Simulation summary

hybrid DFT (HSE06) run on HfZr3O8 (Immm) finished: calculated direct gap Eg,dir = 5.239 eV
SevenNet-l3i5 (machine-learned potential) run on Cr2In (I4/mmm) finished: volume = 14.5 Å3/atom
hybrid DFT (HSE06) run on alpha-alane (AlH3), (11-20) surface, 4.4 Å film finished: calculated direct gap Eg,dir = 4.295 eV [measured: bulk AlH3 (R-3c): optical gap 3.72 eV (powder, UV-vis diffuse reflectance absorption edge)]
DFT-PBEsol run on β-Sn, substitutional Al atom, 12.5% Al finished: density of states within about 0.4 eV of the Fermi energy = 0.499 states/eV per atom
rev-vdW-DF2 run on PdSe2 (Pbca), neutral Se-on-Pd antisite, 24-atom cell, Se-rich (remark: doubtful: it includes the strain energy of another functional's geometry) finished: defect formation energy = 1.28 eV
r2SCAN+D3(BJ) run on Pt4Tl2Bi3I3 (Cm, No. 8) finished: average layer-to-layer distance = 5.980 Å
DFT-PBE run on MoB2 (P63/mmc) finished: density of states within about 0.2 eV of the Fermi energy = 0.209 states/eV per atom
DFT-PBE run on (110) alpha′-CoFe surface, 12.1 Å film finished: electron work function = 4.88 eV
DFT-PBE run on Zn2BiNbN4 (Pm, No. 6), Pb on the Bi site, under -0.75% of biaxial strain in the (010) plane (on the ordered crystal's own axes), 1 in 4 finished: calculated maximum gap around the Fermi energy = 0.570 eV, calculated energy of the lowest unoccupied state relative to the highest occupied state = 0.000 eV
DFT-PBE run on Cd6SSe5 (Cm, No. 8), neutral Cd vacancy (site 2 of 6), 24-atom cell finished: mean radial displacement of the defect's first coordination shell (positive outward) = -0.074 Å, largest host-atom relaxation distance = 0.158 Å
HSE06@PBE run on ordered In0.5Al1.5O3 (R3, No. 146), neutral O vacancy (4-fold site), 40-atom cell finished: calculated maximum gap around the Fermi energy = 3.779 eV, calculated energy of the lowest unoccupied state relative to the highest occupied state = 3.779 eV
hybrid DFT (HSE06) run on KBiTe2 (R-3m, No. 166), P on the Te site, under -0.8% of biaxial strain in the (0001) plane, 1 in 14 finished: calculated maximum gap around the Fermi energy = 1.300 eV, calculated energy of the lowest unoccupied state relative to the highest occupied state = 0.185 eV, maximum local spin moment = 0.134 Bohr magnetons
HSE03 run on (11-20) ordered ZnS0.5Te0.5 surface (P3m1, No. 156), 4.0 Å film finished: E_vac − E_CBM = 2.64 eV
DFT (r2SCAN) run on (110) TiCrN2 surface (P4/mmm, No. 123), 4.2 Å film finished: density of states within about 0.2 eV of the Fermi energy = 0.377 states/eV per atom, spin polarization near the Fermi level = -1.45 %, maximum local spin moment = 2.850 Bohr magnetons
DFT-PBE run on ZrSb, (001) film, about 8 Å thick, with As for the outermost Sb finished: electron work function = 3.65 eV
revPBE run on RuCoAl2 (Fm-3m, No. 225), Cu on the Ru site, 1 in 8 (remark: doubtful: it includes the strain energy of another functional's geometry) finished: energy of substitution = 0.64 eV